DFT results

When rhombohedral arsenic (under uniaxial strain of +2% in the [11̄00] direction) is calculated with r²SCAN+D3(BJ), the a is 3.807 Å, the lattice parameter c is 10.52 Å, the density ρ is 5.731 g/cc, the mean nearest-neighbour (NN) spacing is 2.509 Å, the shortest As–X distance (X in the first shell) is 2.509 Å and the maximum first-shell bond length around arsenic is 2.546 Å. In experiments on unstrained As (arsenic structure, R-3m), a = 3.76, c = 10.555 Å (299 K, X-ray diffraction). In experiments on unstrained As (rhombohedral, R-3m), the density is 5780 kg/m³. When Ba₂CuO₃ (space group Immm) (-1.6% equibiaxial strain in (001)) is calculated with r2SCAN, the a is 3.736 Å, the b lattice parameter is 4.051 Å, the lattice parameter c is 13.24 Å, the density ρ is 6.403 g/cc, the mean nearest-neighbour (NN) spacing is 2.200 Å and the shortest Cu–X distance (X in the first shell) is 1.937 Å. When PbGe₃ (space group P4̄m2) (-0.5% equibiaxial strain in (110)) is calculated with r2SCAN, the a is 4.223 Å, the lattice parameter c is 6.044 Å, the density ρ is 6.549 g/cc, the mean nearest-neighbour (NN) spacing is 2.555 Å, the shortest Ge–X distance (X in the first shell) is 2.511 Å and the maximum first-shell bond length around germanium is 2.688 Å. We ran rVV10 on C₇H₁₃ClN₂O₅ (space group P2₁/c) and found that its a is 6.463 Å, its b lattice parameter is 19.45 Å, its lattice parameter c is 9.871 Å, its density ρ is 1.587 g/cc, its mean nearest-neighbour (NN) spacing is 1.196 Å and its ∠(a, c) of the conventional cell is 125.7 degrees. As measured, C7H13ClN2O5 (P21/c) has a = 6.673 Å (single crystal, 293 K, single-crystal X-ray diffraction, on the paper's own axes). When HfPtS₄ (space group P1) (P = 3 GPa) is calculated with r²SCAN+D3(BJ), the a is 6.585 Å, the b lattice parameter is 6.843 Å, the lattice parameter c is 10.82 Å, the density ρ is 7.208 g/cc, the mean nearest-neighbour (NN) spacing is 2.414 Å and the shortest Hf–X distance (X in the first shell) is 2.445 Å. We ran PBEsol on LiScPb₂O₆ (space group R3) and found that its a is 5.465 Å, its lattice parameter c is 14.57 Å, its density ρ is 7.435 g/cc and its mean nearest-neighbour (NN) spacing is 2.087 Å. When NaCdF₃ (space group R3c) (under uniaxial strain of -2% in the [112̄0] direction) is calculated with HSE06, the a is 5.772 Å, the lattice parameter c is 15.35 Å, the density ρ is 4.390 g/cc, the mean nearest-neighbour (NN) spacing is 2.222 Å, the shortest Na–X distance (X in the first shell) is 2.257 Å and the maximum first-shell bond length around sodium is 2.401 Å. We ran r²SCAN+D3(BJ) on Na₂La₂SbCl₅ (space group I4/mmm) and found that its a is 6.138 Å, its lattice parameter c is 17.89 Å, its density ρ is 3.069 g/cc, its mean nearest-neighbour (NN) spacing is 2.881 Å, its shortest La–X distance (X in the first shell) is 2.744 Å and its maximum first-shell bond length around lanthanum is 3.069 Å. We ran r2SCAN on BaPd₂S₄ (space group P2₁/m) (+1.6% equibiaxial strain in (001)) and found that its a is 6.860 Å, its b lattice parameter is 6.926 Å, its lattice parameter c is 7.119 Å, its density ρ is 4.996 g/cc, its mean nearest-neighbour (NN) spacing is 2.384 Å and its shortest Pd–X distance (X in the first shell) is 2.338 Å. When Ta₆Te₃S (space group Amm2) (P = 2 GPa) is calculated with r²SCAN+D3(BJ), the a is 4.806 Å, the b lattice parameter is 4.815 Å, the lattice parameter c is 17.92 Å, the density ρ is 12.02 g/cc, the mean nearest-neighbour (NN) spacing is 2.738 Å and the shortest Ta–X distance (X in the first shell) is 2.561 Å. We ran HSE06+D3 on Sb₄TeSe₃Br₄ (space group P3m1) and found that its a is 8.146 Å, its lattice parameter c is 6.557 Å, its density ρ is 5.161 g/cc and its mean nearest-neighbour (NN) spacing is 2.787 Å. We ran r2SCAN on V₅Ge₃ (space group P6₃/mcm) (remark: doubtful) and found that its a is 7.262 Å, its lattice parameter c is 4.945 Å, its density ρ is 6.949 g/cc, its mean nearest-neighbour (NN) spacing is 2.479 Å, its shortest Ge–X distance (X in the first shell) is 2.481 Å and its maximum first-shell bond length around germanium is 2.951 Å. In the lab, it shows a = 7.262, c = 4.953 Å (D8_8 type, hot-pressed specimen with 38 at-% Ge, X-ray diffraction). We ran PBEsol on FeCuSbAsO₆ (space group R3) and found that its a is 5.385 Å, its lattice parameter c is 13.97 Å, its density ρ is 5.852 g/cc and its mean nearest-neighbour (NN) spacing is 1.895 Å. We ran r²SCAN+D3(BJ) on AuCl3 (space group P21/c) (at 0.5 GPa) and found that its a is 6.368 Å, its b lattice parameter is 10.89 Å, its lattice parameter c is 6.216 Å, its density ρ is 5.036 g/cc, its mean nearest-neighbour (NN) spacing is 2.283 Å and its shortest Cl–X distance (X in the first shell) is 2.258 Å. Experimentally, AuCl3 (P21/c) has a = 6.57, b = 11.04, c = 6.44 Å (X-ray cell quoted from Acta Cryst. 11, on the paper's own axes). Experimentally, AuCl3 (P21/c) at ambient pressure has a density of 4.67 g/cm³. We ran r2SCAN on Cd₂Sn₂PSb₃ (space group C2) (-2.4% equibiaxial strain in (001)) and found that its a is 13.71 Å, its b lattice parameter is 6.281 Å, its lattice parameter c is 6.502 Å, its density ρ is 5.655 g/cc, its mean nearest-neighbour (NN) spacing is 2.640 Å and its shortest Sn–X distance (X in the first shell) is 2.539 Å. We ran PBEsol on TaRuCoGa (space group F4̄3m) and found that its a is 6.025 Å, its density ρ is 12.47 g/cc, its mean nearest-neighbour (NN) spacing is 2.609 Å, its shortest Co–X distance (X in the first shell) is 2.609 Å and its maximum first-shell bond length around cobalt is 2.609 Å. When IGZO (InGaZnO₄) (space group R3m) (+1.5% equibiaxial strain in (112̄0)) is calculated with r2SCAN, the a is 3.344 Å, the lattice parameter c is 26.19 Å, the density ρ is 6.258 g/cc, the mean nearest-neighbour (NN) spacing is 1.997 Å, the shortest In–X distance (X in the first shell) is 2.193 Å and the maximum first-shell bond length around indium is 2.220 Å. Measurements on InGaZnO4 (amorphous) find a density of 5.9 g/cm³ (film, X-ray reflectivity). When Sr₂BiI (space group R3̄m) is calculated with r2SCAN, the a is 4.918 Å, the lattice parameter c is 23.68 Å, the density ρ is 5.132 g/cc and the mean nearest-neighbour (NN) spacing is 3.384 Å. We ran r2SCAN on Pd₃Pt₃NiSn (space group Amm2) and found that its a is 3.909 Å, its b lattice parameter is 7.866 Å, its lattice parameter c is 7.880 Å, its density ρ is 14.83 g/cc and its mean nearest-neighbour (NN) spacing is 2.733 Å. We ran r2SCAN on Ta2WGe2 (space group P4/mbm) (+1.5% biaxial strain in the (001) plane) and found that its a is 6.785 Å, its lattice parameter c is 3.535 Å, its density ρ is 14.10 g/cc, its mean nearest-neighbour (NN) spacing is 2.615 Å, its shortest W–X distance (X in the first shell) is 2.631 Å and its maximum first-shell bond length around tungsten is 2.631 Å. When Ca₃MgGe₆ (space group Pm) is calculated with r2SCAN, the a is 6.728 Å, the b lattice parameter is 4.295 Å, the lattice parameter c is 9.180 Å, the density ρ is 3.633 g/cc, the mean nearest-neighbour (NN) spacing is 2.636 Å and the ∠(a, c) of the conventional cell is 91.17 degrees. When KLaHf₂O₆ (space group Amm2) (relaxed from orthorhombic Amm2) is calculated with r2SCAN, the a is 8.237 Å, the b lattice parameter is 5.768 Å, the lattice parameter c is 5.781 Å, the density ρ is 7.630 g/cc, the mean nearest-neighbour (NN) spacing is 2.188 Å and the minimum distance from Hf to any other atom is 2.031 Å. When Mn3B4 (space group Immm) (-1.6% biaxial strain in the (100) plane) is calculated with PBEsol, the a is 2.972 Å, the b lattice parameter is 2.892 Å, the lattice parameter c is 12.43 Å, the density ρ is 6.468 g/cc, the mean nearest-neighbour (NN) spacing is 1.892 Å and the shortest B–X distance (X in the first shell) is 1.684 Å. Measurements on Mn3B4 (Immm) find a = 2.96, b = 3.032, c = 12.86 Å (diffraction, on the paper's own axes). Measurements on unstrained Mn3B4 (Ta3B4 type, Immm) find a density of 5.9 g/cm³ (directly measured, not X-ray, direct density measurement). We ran PBEsol on manganese(II) nitride (Mn₃N₂) (space group I4/mmm) (-1% equibiaxial strain in (001)) (remark: not the ground state) and found that its a is 2.768 Å, its lattice parameter c is 11.95 Å, its density ρ is 6.995 g/cc, its mean nearest-neighbour (NN) spacing is 1.907 Å, its shortest Mn–X distance (X in the first shell) is 1.864 Å and its maximum first-shell bond length around manganese is 1.977 Å. Experimentally, unstrained Mn3N2 (I4/mmm) has a = 2.977, c = 12.265 Å (powder, XRD Rietveld refinement). When Cd₃Mg₃S₂Se₄ (space group P3m1) (under uniaxial strain of -3% in the [112̄0] direction) is calculated with HSE06, the a is 4.233 Å, the lattice parameter c is 20.67 Å, the density ρ is 4.183 g/cc, the mean nearest-neighbour (NN) spacing is 2.540 Å, the shortest Mg–X distance (X in the first shell) is 2.441 Å and the maximum first-shell bond length around magnesium is 2.578 Å. When CoPdB2 (space group P21/c) (-1% uniaxial strain along [010]) is calculated with PBEsol, the a is 6.180 Å, the b lattice parameter is 4.005 Å, the lattice parameter c is 5.736 Å, the density ρ is 8.747 g/cc, the mean nearest-neighbour (NN) spacing is 1.962 Å and the shortest B–X distance (X in the first shell) is 1.728 Å. When VSn₃S₃Se₅ (space group Pm) is calculated with rev-vdW-DF2, the a is 5.992 Å, the b lattice parameter is 3.708 Å, the lattice parameter c is 13.08 Å, the density ρ is 5.138 g/cc, the mean nearest-neighbour (NN) spacing is 2.564 Å and the ∠(a, c) of the conventional cell is 92.26 degrees. When Ca2Au4Zn3Ga (space group P-4m2) is calculated with r2SCAN, the a is 4.238 Å, the lattice parameter c is 11.15 Å, the density ρ is 9.404 g/cc, the mean nearest-neighbour (NN) spacing is 2.700 Å, the shortest Zn–X distance (X in the first shell) is 2.515 Å and the maximum first-shell bond length around zinc is 2.628 Å. We ran r2SCAN on Ba₃SrMg₄ (space group P4/mmm) and found that its a is 4.370 Å, its lattice parameter c is 16.97 Å, its density ρ is 3.058 g/cc and its mean nearest-neighbour (NN) spacing is 3.722 Å. When high quartz (silica) (under uniaxial strain of -2.4% in the [0001] direction) is calculated with HSE06, the a is 5.113 Å, the lattice parameter c is 5.409 Å, the density ρ is 2.444 g/cc, the mean nearest-neighbour (NN) spacing is 1.606 Å, the shortest Si–X distance (X in the first shell) is 1.606 Å and the maximum first-shell bond length around silicon is 1.606 Å. When unstrained SiO2 (high quartz (hexagonal), P6222) is measured, a = 5.01, c = 5.47 Å (high-temperature form). When unstrained SiO2 (β-quartz, P6222) is measured, the density is 2.53 g/cm³ (high-temperature phase). We ran r2SCAN on Nb5CuAl4 (space group P4/mmm) (-0.8% biaxial strain in the (110) plane) and found that its a is 2.816 Å, its lattice parameter c is 20.45 Å, its density ρ is 6.513 g/cc, its mean nearest-neighbour (NN) spacing is 2.792 Å, its shortest Cu–X distance (X in the first shell) is 2.737 Å and its maximum first-shell bond length around copper is 2.816 Å. We ran r2SCAN on HfTiAg10 (space group I4/mmm) (-1% uniaxial strain along [001]) and found that its a is 4.158 Å, its lattice parameter c is 24.33 Å, its density ρ is 10.30 g/cc, its mean nearest-neighbour (NN) spacing is 2.893 Å, its shortest Ag–X distance (X in the first shell) is 2.878 Å and its maximum first-shell bond length around silver is 2.940 Å.